PBEsol+SOC gives the CeP₂ (010) surface [P2₁/c, no. 14] (6.2 Å film) an electronic density of states near the Fermi level (within about 0.2 eV) of 2.060 states/eV per atom, a maximum atom-resolved spin moment of 0.420 Bohr magnetons and a maximum absolute site-resolved orbital moment m_orb of 0.573 Bohr magnetons. r²SCAN predicts that a thin (110)-oriented layer of InAuMg (about 9 Å thick, with Ag for the outermost Au) has an electronic density of states near the Fermi level (within about 0.2 eV) of 0.377 states/eV per atom. HSE06 predicts that Pd₃Se₂ [Cmcm, no. 63] has an electronic density of states near the Fermi level (within about 0.2 eV) of 0.474 states/eV per atom. PBEsol predicts that the Mo₃BaTe₃ (0001) surface [P6₃/m, no. 176] (6.8 Å film) has an electronic density of states near the Fermi level (within about 0.2 eV) of 0.911 states/eV per atom. HISS predicts that SrZnSn2 [P21/m] has an electronic density of states near the Fermi level (within about 0.2 eV) of 0.191 states/eV per atom. PBEsol predicts that Zn₃AuIr₂ [P4/mmm, no. 123] has an electronic density of states near the Fermi level (within about 0.2 eV) of 0.297 states/eV per atom, a G_VRH of 67.53 GPa, a Young's modulus E in the Hill approximation of 181.9 GPa, a C11 of 239.6 GPa, a C12 of 185.3 GPa and a C13 of 162.9 GPa. HSE06 gives the MnSi₂ (001) surface [I4/mmm, no. 139] (11.0 Å film) an electronic density of states near the Fermi level (within about 0.2 eV) of 0.215 states/eV per atom, a spin polarisation near the Fermi level of -33.95 % and a maximum atom-resolved spin moment of 2.830 Bohr magnetons. r²SCAN predicts that Ni₃Mn [I4/mmm, no. 139] has an electronic density of states near the Fermi level (within about 0.2 eV) of 0.593 states/eV per atom, a spin polarisation near the Fermi level of -60.78 % and a maximum atom-resolved spin moment of 3.615 Bohr magnetons. Measurements on Ni3Mn (Pm-3m) find an ordered moment of 3.5 μB (for Mn, roughly). r²SCAN gives the (10-10) surface of YbCd2 [P63/mmc] (5.1 Å film) (remark: doubtful) an electronic density of states near the Fermi level (within about 0.2 eV) of 1.517 states/eV per atom. LDA gives a thin (110)-oriented layer of InPd₂Zr (about 7 Å thick, with Al for the outermost In) (remark: doubtful) an electronic density of states near the Fermi level (within about 0.2 eV) of 0.680 states/eV per atom. HSE06 predicts that a thin (110)-oriented layer of In₃Zr₅ (about 8 Å thick ({101} on the underlying tetragonal axes), with Ga for the outermost In) has an electronic density of states near the Fermi level (within about 0.2 eV) of 0.943 states/eV per atom. r2SCAN+rVV10 gives the (110) surface of Zr3ZnN [Cmcm] (9.5 Å film) an electronic density of states near the Fermi level (within about 0.2 eV) of 0.860 states/eV per atom. HISS predicts that the TiZrGe (001) surface [I4/mmm, no. 139] (22.3 Å film) has an electronic density of states near the Fermi level (within about 0.2 eV) of 0.693 states/eV per atom. PBEsol predicts that the RuPdSrGe₂ (100) surface [I-4m2, no. 119] (4.2 Å film) (remark: doubtful) has an electronic density of states near the Fermi level (within about 0.2 eV) of 0.727 states/eV per atom. PBEsol predicts that the AgPd₅Ca₆ (010) surface [Cmmm, no. 65] (14.9 Å film) (remark: doubtful) has an electronic density of states near the Fermi level (within about 0.2 eV) of 0.337 states/eV per atom. PBEsol predicts that Cu₃Au [I4/mmm, no. 139] has an electronic density of states near the Fermi level (within about 0.2 eV) of 0.287 states/eV per atom and a ⟨v_F⟩ of 10.23 10⁵ m/s. HSE06 predicts that the (11-20) surface of SrYZn2Ga2 [P-3m1] (4.4 Å film) (remark: doubtful) has an electronic density of states near the Fermi level (within about 0.2 eV) of 0.496 states/eV per atom. rMS-RPBEl gives the GaPt₂Mg₄Ge (11-20) surface [P-6m2, no. 187] (10.9 Å film) (remark: doubtful) an electronic density of states near the Fermi level (within about 0.2 eV) of 0.391 states/eV per atom. PBEsol predicts that the Ru₃Ti₂Sc (101) surface [P4/mmm, no. 123] (11.7 Å film) has an electronic density of states near the Fermi level (within about 0.2 eV) of 0.476 states/eV per atom. LDA predicts that the In₂IrBa (110) surface [Cmcm, no. 63] (4.1 Å film) has an electronic density of states near the Fermi level (within about 0.2 eV) of 0.484 states/eV per atom. r²SCAN predicts that the Pd₃PtW₂ (110) surface [Pmm2, no. 25] (9.0 Å film) has an electronic density of states near the Fermi level (within about 0.2 eV) of 0.551 states/eV per atom. PBEsol gives the (10-10) surface of NbCoP [P-62m] (15.6 Å film) an electronic density of states near the Fermi level (within about 0.2 eV) of 1.058 states/eV per atom. HSE06 predicts that Al₄Cr₃ [I4/mmm, no. 139] has an electronic density of states near the Fermi level (within about 0.2 eV) of 0.253 states/eV per atom, a spin polarisation near the Fermi level of -23.13 % and a maximum atom-resolved spin moment of 2.410 Bohr magnetons. HSE06 gives Ni7Cu3 [C2/m] an electronic density of states near the Fermi level (within about 0.2 eV) of 0.267 states/eV per atom, a spin polarisation near the Fermi level of -15.84 % and a maximum atom-resolved spin moment of 0.906 Bohr magnetons.